formula; symmetry; system; experiment; theory; average volume per atom [Å³ per atom]
molybdenum gallium carbide Mo2Ga2C; P6_3/mmc, No. 194; -; -; DFT-PBEsol; 14.2
AsTe2; C2/m; -; -; DFT-PBEsol; 27.5
C12H36Br2P4Tc; I-42m, No. 121; pressure: 1 GPa; -; rVV10; 9.0
Ag2ZnBr2I2; P1, No. 1; -; -; PET-OMat-S (machine-learned potential); 34.6
WSe3; P4/mbm; -; -; DFT-PBEsol; 35.3
Cr3Si-type V3Ge; -; +1.5% uniaxial deformation along [110]; unstrained V3Ge (Pm-3n): volume = 13.48 Å³/atom (diffraction); rSCAN; 13.3
Al8P5As3; Amm2, No. 38; -; -; DFT (r2SCAN); 21.4
indium gallium sulfide InGaS3; R3m, No. 160; -; -; HSE06+D3; 20.7
anticotunnite Li2O; -; pressure: 4 GPa; Li2O (Fm-3m) at ambient pressure: volume = 8.23 Å³/atom (diffraction); CHGNet 0.3.0 (machine-learned potential); 7.6
Ag2ZnGeSe4; I-42m, No. 121; -; -; DFT (r2SCAN); 24.8
NOBr; Pnma, No. 62; -; -; r2SCAN+D3(BJ); 20.4
GaSeO; P1, No. 1; -; -; DFT (r2SCAN); 16.8